Simulation summary

SevenNet-0 (machine-learned potential) gives Ga3CuCo (space group P3m1) a ΔEf of -0.22 eV/atom.
DFT-LDA gives Zr2Hf2C3N (space group R-3m) (remark: doubtful: it includes the strain energy of another functional's geometry) a ΔEf of -1.41 eV/atom.
PET-OMAD-S (machine-learned potential) gives an isolated sheet of ReSTe (space group R3m) (1 layer) (remark: doubtful: it includes the strain energy of another functional's geometry) a ΔEf of -0.01 eV/atom.
DFT (PBE) gives Na4K4SiGe3As8 (space group C2) a ΔEf of -0.34 eV/atom.
PET-MAD-S 1.6 (machine-learned potential) gives Sc5InN6 (space group Cmmm) a ΔEf of -1.84 eV/atom.
DFT (r2SCAN) gives KRb2AsF6 (space group Fm-3m) a ΔEf of -2.69 eV/atom.
DFT-LDA gives an isolated sheet of MoNbS3Se (space group Cm) (1 layer) (remark: doubtful: it includes the strain energy of another functional's geometry) a ΔEf of -1.02 eV/atom.
PET-OMAD-S (machine-learned potential) predicts that MoSi3C4 (space group P3m1) has a ΔEf of 0.02 eV/atom.
DFT (r2SCAN) predicts that ordered Cd0.5Hg0.5Te (space group P3m1) has a ΔEf of -0.38 eV/atom.
DFT (PBE) predicts that VHfO4 (space group Pc) has a ΔEf of -2.91 eV/atom.
DFT-LDA gives Ga2Ca (space group P63/mmc) (remark: doubtful: it includes the strain energy of another functional's geometry) a ΔEf of -0.57 eV/atom. When it is measured, the formation enthalpy is -116 kJ/mol, or -0.402 eV per atom (give or take 0.05, at 298 K, by liquid-gallium solution calorimetry).
PET-OMAD-S+D3(BJ) (machine-learned potential) gives Ga2NaKTe4 (space group I422) a ΔEf of -0.61 eV/atom.
DFT (r2SCAN) gives Cd2Zn2S3Se (space group Amm2) a ΔEf of -0.86 eV/atom.
PBE+D3(BJ) predicts that Pt3Zr2S3Se7 (space group P3m1) has a ΔEf of -0.80 eV/atom.
DFT (PBE) predicts that Al3P2As (space group Pmn21) has a ΔEf of -0.58 eV/atom.
r2SCAN+rVV10 predicts that an isolated sheet of ScSb3Se2Te4 (space group Pm) (1 layer) (remark: doubtful: it includes the strain energy of another functional's geometry) has a ΔEf of -0.50 eV/atom.